First-principles data

Ga3Al2Sb3Bi2 (R3m), +1% biaxial strain in the (0001) plane | PBEsol | volume 30.4 Å³/atom
P2Se5 (Fdd2), -1.2% biaxial strain in the (100) plane | optB88-vdW | volume 28.4 Å³/atom; vs measured: unstrained P2Se5 (P21/c): volume 26.97 Å³/atom (295 K, diffraction)
PbSnSSe (P-6m2), at 2 GPa | r2SCAN+rVV10 | volume 32.1 Å³/atom
FeCuIr4Se8 (F-43m), -0.5% uniaxial strain along [001] | PBE (remark: not the ground state) | volume 20.4 Å³/atom
ordered Sn0.5Ge0.5Se2 (P-3m1) | r2SCAN+D3(BJ) | volume 24.6 Å³/atom
K2PtF6 (P-3m1) | optB88-vdW | volume 14.3 Å³/atom; vs measured: volume 14.81 Å³/atom (diffraction)
seifertite (SiO2) (Pbcn) | PET-OMat-S (machine-learned potential) | volume 7.9 Å³/atom; vs measured: SiO2 (P3121): volume 12.56 Å³/atom (diffraction)
WPtNi (Imm2) | PBEsol | volume 13.6 Å³/atom
Ti3AlC2 MAX phase | r²SCAN | volume 12.7 Å³/atom
ZrNb7N8 (C2/m), +2% biaxial strain in the (010) plane | PBE | volume 11.2 Å³/atom
LiFeHf2O6 (Pmm2), at 8 GPa | PET-OMat-S (machine-learned potential) | volume 11.8 Å³/atom
LuCo3B2 (P6/mmm) | r²SCAN | volume 10.4 Å³/atom; vs measured: volume 10.77 Å³/atom (diffraction)
ErS (Fm-3m), +1.2% uniaxial strain along [001] | MACE-MPA-0 (machine-learned potential) (remark: not the ground state) | volume 20.6 Å³/atom; vs measured: unstrained ErS (Fm-3m): volume 20.15 Å³/atom (diffraction)
Ta6AlSiC4 (P-6m2) | MACE-MPA-0 (machine-learned potential) | volume 12.9 Å³/atom
ordered W0.5Mo0.5S2 (P-3m1), -0.5% biaxial strain in the (0001) plane | PBE+D3(BJ) | volume 17.2 Å³/atom
Li7TaO6 (R3) | PET-OMat-S (machine-learned potential) | volume 9.4 Å³/atom